Calculated properties

| formula | space group | system | experiment | functional | remark | result |
|---|---|---|---|---|---|---|
| tetragonal Zn₂Rh₄HfSi | P4/mmm, tetragonal | - | - | MACE-MPA-0 (machine-learned potential) | - | G_Hill 73.45 GPa; Hill-averaged Young's modulus 197.6 GPa; elastic stiffness constant C11 308.0 GPa; elastic stiffness constant C12 141.1 GPa; elastic stiffness constant C13 190.4 GPa; elastic stiffness constant C33 250.7 GPa |
| ZnGa2GeO6 | P4/mmm | - | - | r2SCAN | - | computed band gap 0.0 eV |
| CsRbSrH4 | Cmcm | - | - | PET-OMat-S (machine-learned potential) | - | ΔEf -0.3 eV atom⁻¹ |
| trigonal Sn₂Pb₄Se₅Te | P3m1, trigonal | under +1.2% shear between [11̄00] and [112̄0] | - | HISS | - | computed minimum vertical band gap 0.421 eV |
| rhombohedral Sc₄S₃ | R3̄m, rhombohedral | - | - | r2SCAN+rVV10 | - | ΔEf -1.9 eV atom⁻¹ |
| hexagonal NiFeAs | P6̄2m, hexagonal | all spins aligned parallel | - | PBEsol | - | magnetization M 0.4 μ_B/atom |
| tetragonal Fe₃CoTa₄ | P4/mmm, tetragonal | - | - | PBEsol | - | D(E) averaged from about 0.2 eV below to about 0.2 eV above EF 0.821 states/eV per atom; spin polarization near EF 46.49 %; G_Hill 69.29 GPa; Hill-averaged Young's modulus 189.5 GPa; elastic stiffness constant C11 329.7 GPa; elastic stiffness constant C12 198.2 GPa |
| orthorhombic MgSrSi | Pnma, orthorhombic | under uniaxial strain of +2% in the [100] direction | - | LDA | - | computed band gap 0.0 eV |
| Cs3TlF4 | R3m | - | - | r2SCAN | - | computed minimum vertical band gap 5.118 eV |
| delafossite CuLaO₂ | - | (112̄0) biaxial strain, ε = +3% | - | vdW-DF | - | strain energy per atom 18.51 meV/atom; average in-plane stress (σxx + σyy)/2 (tensile > 0) 4.995 GPa |
| rhombohedral SnInNi₃S₂ | R3̄m, rhombohedral | (0001) biaxial strain, ε = +1.5% | - | PBEsol+DMFT | - | computed band gap 0.0 eV |
| δ-SnAu | P63/mmc | - | - | LDA | - | θD from the mean sound velocity 171.9 K |
| chalcopyrite CdSiAs2 | I-42d | -2.25% biaxial strain in the (100) plane | - | r2SCAN | - | reciprocal of the direction-averaged inverse hole effective mass 0.170 m_0; strain energy per atom 8.202 meV/atom; average in-plane stress (σxx + σyy)/2 (tensile > 0) -2.401 GPa |
| rhombohedral ZrLaC₂ | R3̄m, rhombohedral | with the lattice vectors of LaZrN₂ | - | r2SCAN | - | D(E) averaged from about 0.2 eV below to about 0.2 eV above EF 0.690 states/eV per atom; mean magnitude of the group velocity on the Fermi surface 3.959 10⁵ m/s |
| rhombohedral LuCsS₂ | R3̄m, rhombohedral | - | - | HSE06 | - | volume per atom 28 Å³ per atom |
| trigonal TlBaO₆I | P312, trigonal | - | - | HSEsol | - | computed minimum vertical band gap 3.302 eV |
| triclinic C₁₀H₁₄O₄Pt | P1̄, triclinic | at 4 GPa | - | HLE17 | doubtful | conduction-band effective mass 3.41 m_0 |
| trigonal Sn₄InNi₂Au | P3̄m1, trigonal | (112̄0) biaxial strain, ε = +0.5% | - | optB88-vdW | - | D(E) averaged from about 0.2 eV below to about 0.2 eV above EF 0.428 states/eV per atom |
| A15 Nb₃Si | Pm3̄n, cubic | under uniaxial strain of +1.6% in the [001] direction | unstrained Nb3Si (Pm-3m): volume 18.79 Å³/atom (diffraction) | PBEsol | - | volume per atom 16 Å³ per atom |
| tetragonal Sn₂NbTiAs₂ | P4mm, tetragonal | (001) biaxial strain, ε = +4.5% | - | BEEF-vdW | - | computed band gap 0.0 eV |
| hexagonal GaYGe | P6₃/mmc, hexagonal | with the lattice vectors of YSiGe | - | PBEsol | doubtful | D(E) averaged from about 0.2 eV below to about 0.2 eV above EF 0.282 states/eV per atom |
| hexagonal Ni₅Co | P6̄2m, hexagonal | (0001) biaxial strain, ε = +1% | - | r2SCAN | - | magnetization M 0.9 μ_B/atom |
| orthorhombic InAl₅Pd₃Ru₃ | Cmm2, orthorhombic | - | - | r2SCAN | - | theoretical density 8.465 g/cm³; average nearest-neighbour interatomic distance 2.582 Å; lattice constant a 4.350 Å; unit-cell parameter b 13.06 Å; unit-cell parameter c 6.021 Å; ⟨d⟩ from the In site to its 14 NNs 2.857 Å |
| hexagonal erbium phosphide (ErP) | P6₃/mmc, hexagonal | - | - | PBEsol | - | volume per atom 22 Å³ per atom |
| monoclinic AuPTe | Cm, monoclinic | under uniaxial strain of -2.4% in the [010] direction | - | MGGAC | - | computed band gap 0.0 eV |
| tetragonal TiZr₂C₂ | P4/mbm, tetragonal | - | - | PET-OMAD-S (machine-learned potential) | - | elastic stiffness constant C44 104.4 GPa; Poisson's ratio (Hill) 0.245; polycrystalline longitudinal sound velocity 7.157 km s⁻¹; vt (polycrystal) 4.162 km s⁻¹; θD from the mean sound velocity 589.8 K |
| tetragonal Cu₂PdFe | I4̄m2, tetragonal | uud state | - | HISS | - | magnetization M 0.3 μ_B/atom |
| hexagonal Ni₃LuSi₂ | P6/mmm, hexagonal | (0001) biaxial strain, ε = +0.5% | - | PET-OMAD-S (machine-learned potential) | - | strain energy per atom 0.501 meV/atom; average in-plane stress (σxx + σyy)/2 (tensile > 0) 1.195 GPa |
| trigonal Sr₂SeI₂ | P3̄m1, trigonal | - | - | rev-vdW-DF2 | - | computed band gap 2.8 eV |
| α-tungsten carbide | - | under uniaxial strain of -3% in the [112̄0] direction | unstrained WC (P-6m2): volume 10.38 Å³/atom (300 K, diffraction) | PBEsol | - | volume per atom 10 Å³ per atom |
| orthorhombic Co₇Ni₂ | Immm, orthorhombic | - | - | PBEsol | - | volume per atom 10 Å³ per atom |
| chalcopyrite zinc germanium arsenide | I4̄2d, tetragonal | at 1 GPa | ZnGeAs2 (I-42d) at ambient pressure: band gap 1.15 eV | HSE06 | - | computed minimum vertical band gap 1.123 eV |